| compound | space group | system | functional | remark | result | experiment |
|---|---|---|---|---|---|---|
| Bi2In3Ba2 | C2/m, no. 12 | (100) slab, slab thickness = 11.5 Å | DFT (PBEsol) | - | γ_surf 0.5 J/m^2 | - |
| Cd2Si2PAs3 | C2, no. 5 | - | vdW-DF-C09 | - | formation energy -0.1 eV atom⁻¹ | - |
| ZnPt9Sc2 | P4/mmm, no. 123 | neutral scandium monovacancy (V_{Sc}), 24-atom simulation cell | HISS | - | density of states N(E) averaged over approximately EF ± 0.4 eV 0.604 states/eV per atom | - |
| USb2 | P4/nmm | Bi substituting for Sb (8-fold site), 1 in 16 | DFT (PBEsol) | - | energy of substitution 0.5 eV | - |
| BiAu5Mg | P4/mmm, no. 123 | neutral antisite gold on the bismuth sublattice (Au_{Bi}), 28-atom simulation cell | HSE06 hybrid DFT | - | density of states N(E) averaged over approximately EF ± 0.4 eV 0.299 states/eV per atom | - |
| AlGaHgTe4 | I-4, no. 82 | germanium on the aluminum site (Ge_{Al}), on 1 of 5 sublattice sites | HSE06 hybrid DFT | - | calculated largest energy gap near the Fermi level 0.771 eV; net magnetic moment of the simulation cell (spin only) 1 Bohr magnetons; maximum spin magnetic moment on a single atom 0.128 Bohr magnetons | - |
| MnSr2Si2O7 melilite | - | neutral antisite strontium on the manganese sublattice (Sr_{Mn}), 48-site supercell, all Δμ = 0 relative to the elemental phases | DFT (PBEsol) | - | E_form -2.6 eV | - |
| FeK2O6I | Fm-3m, no. 225 | - | PBEsol+SOC | not the ground state | maximum spin magnetic moment on a single atom 3.893 Bohr magnetons; maximum absolute m_orb over all atomic sites 0.024 Bohr magnetons | - |
| CdKSbCl6 | P312, no. 149 | neutral potassium self-interstitial (K_{i}), 27-site supercell, all Δμ = 0 relative to the elemental phases | SOGGA11 | doubtful: it includes the strain energy of another functional's geometry | E_form 1.1 eV | - |
| α-WNbLiO6 | - | - | optPBE-vdW | doubtful: it includes the strain energy of another functional's geometry | formation energy -2.6 eV atom⁻¹ | - |
| Na2FrSbS4 | I-42m, no. 121 | silicon on the antimony site (Si_{Sb}), on 1 of 4 sublattice sites | DFT (PBEsol) | - | net magnetic moment of the simulation cell (spin only) 1 Bohr magnetons; maximum spin magnetic moment on a single atom 0.144 Bohr magnetons | - |
| CdMgSSe | Pm, no. 6 | (010) slab, slab thickness = 18.7 Å | HSE06 hybrid DFT | - | E_vac − E_VBM 6.6 eV | - |
| AlInScY | F-43m, no. 216 | (110) slab, slab thickness = 7.5 Å | r2SCAN meta-GGA | - | work function φ 3.8 eV | - |
| cadmium iodide | R-3m, no. 166 | two-dimensional (2D) nanosheet, 3 monolayers | HISS | - | calculated min. direct gap 3.890 eV; directionally averaged hole effective mass (harmonic mean) 0.756 mₑ | CdI2 (P63mc): smallest direct gap 3.8 eV (at an unstated temperature, by optical reflectivity, on a single crystal) |
| Cu4Y | I4/mmm, no. 139 | (001) slab, slab thickness = 4.4 Å | DFT (PBEsol) | - | γ_surf 1.3 J/m^2 | - |
| rocksalt zinc oxide | - | - | vdW-DF3-opt2 | - | G_Hill 67.75 GPa; VRH Young's modulus 180.6 GPa; C11 246.6 GPa; C12 147.0 GPa; C44 83.29 GPa; Poisson's ratio from the Hill-averaged bulk and shear moduli 0.333 | ZnO (P63mc): Young's modulus 123.5 GPa (polycrystal, 298 K), Poisson's ratio 0.348 (ceramic, 298 K, 1.8% porosity); ZnO (zincite, P63mc): shear modulus 44.2 GPa (polycrystal, 298 K, 99% dense, ultrasonic interferometry) |
| Mg7BeC16 | Cm | close pair | r2SCAN meta-GGA | - | pairwise interaction energy ΔE_int (positive = repulsive) -0.542 eV | - |
| CdMgSTe | R3m, no. 160 | (11-20) slab, slab thickness = 10.8 Å | r2SCAN+D3(BJ)-ATM | - | EA 3.6 eV | - |
| GaMn3Hf2 | P63/mmc, no. 194 | - | SevenNet-l3i5 (machine-learned potential) | - | lowest ω_opt(Γ) (< 0 if imaginary) 49.42 cm-1 | - |
| PtNbGe | P21/m, no. 11 | (010) slab, slab thickness = 3.9 Å | HSE03 | doubtful: it includes the strain energy of another functional's geometry | γ_surf 1.8 J/m^2 | - |
| TaNb4Si3 | I4/mcm | - | DFT (PBEsol) | - | C33 357.8 GPa; C44 92.23 GPa; Poisson's ratio from the Hill-averaged bulk and shear moduli 0.264; aggregate compressional wave velocity VP 6.574 km s⁻¹; transverse elastic wave velocity in the polycrystal 3.723 km s⁻¹; elastic-constant Debye temperature TD 492.2 K | - |
| Ga4CuRh3 | I4/mmm, no. 139 | (100) slab, slab thickness = 6.0 Å | HSE06 hybrid DFT | - | calculated bandgap 0.0 eV | - |
| stannite SnHgCu2Se4 | - | zirconium on the copper site (Zr_{Cu}), 25% Zr substitution | HSE06 hybrid DFT | - | calculated largest energy gap near the Fermi level 0.757 eV; calculated occupied-unoccupied gap 0.000 eV | undoped SnHgCu2Se4 (stannite, I-42m): band gap 0.17 eV (300 K, direct) |
| Ga3P2As | P3m1, no. 156 | aluminum on the gallium site (Al_{Ga}) (site 2 of 6), on 1 of 24 sublattice sites | TASK | - | calculated largest energy gap near the Fermi level 1.830 eV; calculated occupied-unoccupied gap 1.830 eV | - |